Computed values

Crystal  Symmetry  System  lab value  Functional  V/N [Å3/atom]
TaPt2  Immm  pressurized to 6 GPa  TaPt2 (Cmcm) at ambient pressure: volume = 15.90 Å³/atom (diffraction)  MACE-MPA-0 (machine-learned potential)  15.9
Rb2YScS4  P2/m  -  -  MACE-MPA-0 (machine-learned potential)  26.3